We ran DFT-LDA on Ca and Ti co-doped wurtzite AlN (16.7% and 16.7% of cation sites, respectively) ((0001) film at +2% biaxial strain, one quasi-random Al32Ca8Ti8N48 cell) (remark: not checked against measurements) and found that its a-axis lattice constant is 3.294 Å and its lattice constant c is 4.928 Å.

We ran DFT-LDA on rutile TiO2 with 1 N for O and 1 interstitial H in 8 formula units (lowest arrangement found, stress-free, space group Cm, the ideal rutile cell's axes a ≤ b) (remark: not checked against measurements) and found that its a-axis lattice constant is 4.500 Å, its lattice parameter b is 4.631 Å, its lattice parameter c is 2.927 Å, its unit-cell volume per formula unit (V/Z) is 30.50 Å^3 and its largest cell-angle deviation Δθ_max from 90° is 0.3 degrees.

When magnesium-doped HfO2 in the polar Pca2_1 phase, Mg on 6.25% of cation sites with compensating V_O on 3.12% of O sites ((001) film at +2% biaxial strain, one quasi-random Hf30Mg2O62 cell) is calculated with r2SCAN meta-GGA (remark: not checked against measurements), the a-axis lattice constant is 5.324 Å, the lattice constant b is 5.135 Å and the lattice constant c is 5.019 Å.

We ran r2SCAN meta-GGA on GaN in the NaCl (B1) structure containing 16.7% erbium on the metal sites (stress-free, one quasi-random Ga40Er8N48 cell) (remark: not checked against measurements) and found that its a-axis lattice constant is 4.433 Å.

When rock salt GaN with B on 2.08% of the cation sites (stress-free, one quasi-random Ga47BN48 cell) is calculated with r2SCAN meta-GGA (remark: not checked against measurements), the a-axis lattice constant is 4.223 Å.

When gallium-doped wurtzite Al0.67Sc0.33N (16.7% of cation sites) ((0001) film at +1% biaxial strain, one quasi-random Al24Sc16Ga8N48 cell) is calculated with DFT (PBEsol) (remark: not checked against measurements), the a-axis lattice constant is 3.306 Å and the lattice constant c is 4.970 Å.

We ran r2SCAN meta-GGA on CoGa3 in P42/mnm and found that its cell parameter a is 6.179 Å and its lattice parameter c is 6.401 Å. Experiment gives it a = 6.242, c = 6.441 Å (powder X-ray diffraction with Si internal standard).

We ran DFT-LDA on Li and Si co-doped wurtzite AlN (12.5% and 25% of cation sites, respectively) (stress-free, one quasi-random Al30Si12Li6N48 cell) (remark: not checked against measurements) and found that its a-axis lattice constant is 3.056 Å and its lattice constant c is 4.893 Å.

We ran r2SCAN meta-GGA on O-substituted zinc blende Al0.75Sc0.25N, 12.5% on anion sites, with 4.17% of cation sites vacant to compensate (stress-free, one quasi-random Al34Sc12N42O6 cell) (remark: not checked against measurements) and found that its a-axis lattice constant is 4.493 Å.

We ran DFT-LDA on yttrium-doped wurtzite Al0.75Sc0.25N (8.33% of cation sites) ((0001) film at 0% biaxial strain, one quasi-random Al32Sc12Y4N48 cell) (remark: not checked against measurements) and found that its a-axis lattice constant is 3.266 Å and its lattice constant c is 4.962 Å.

When sphalerite-structure GaN:Sb (25 at.% of cations) (stress-free, one quasi-random Ga36Sb12N48 cell) is calculated with DFT-LDA (remark: not checked against measurements), the a-axis lattice constant is 4.621 Å.

We ran r2SCAN meta-GGA on zinc blende Al0.75Sc0.25N with Hf on 8.33% of the cation sites and C on 8.33% of the anion sites (stress-free, one quasi-random Al32Sc12Hf4C4N44 cell) (remark: not checked against measurements) and found that its a-axis lattice constant is 4.559 Å.

When polar orthorhombic (Pca21) HfO2 with Al on 6.25% of the cation sites, Y on 6.25% of the cation sites and compensating vacancies on 3.12% of the O sites (stress-free, one quasi-random Hf28Al2Y2O62 cell) is calculated with r2SCAN meta-GGA (remark: not checked against measurements; the polar phase is strongly distorted), the a-axis lattice constant is 5.220 Å, the lattice constant b is 5.061 Å and the lattice constant c is 5.065 Å.

We ran HSE06 hybrid DFT on polar orthorhombic (Pca21) Hf0.5Zr0.5O2 with Y on 6.25% of the cation sites, compensating vacancies on 1.56% of the O sites and uncompensated vacancies on 3.12% of the O sites (stress-free, one quasi-random Hf15Zr15Y2O61 cell) (remark: not checked against measurements) and found that its a-axis lattice constant is 5.265 Å, its lattice constant b is 5.059 Å and its lattice constant c is 5.087 Å.

We ran r²SCAN+rVV10 on the perovskite modification of SrSnO3 ((001) film at -1% biaxial strain, space group P21/m, pseudocubic axes a ≤ b) (remark: not checked against measurements) and found that its a-axis lattice constant is 3.997 Å, its lattice parameter b is 3.997 Å, its lattice parameter c is 4.073 Å, its unit-cell volume per formula unit (V/Z) is 65.07 Å^3 and its mean bridging-anion bond angle between neighbouring octahedra is 157.8 degrees.

We ran DFT (PBEsol) on polar orthorhombic (Pca21) HfO2 with Te on 12.5% of the cation sites (stress-free, one quasi-random Hf28Te4O64 cell) (remark: not checked against measurements) and found that its a-axis lattice constant is 5.281 Å, its lattice constant b is 5.052 Å and its lattice constant c is 5.060 Å.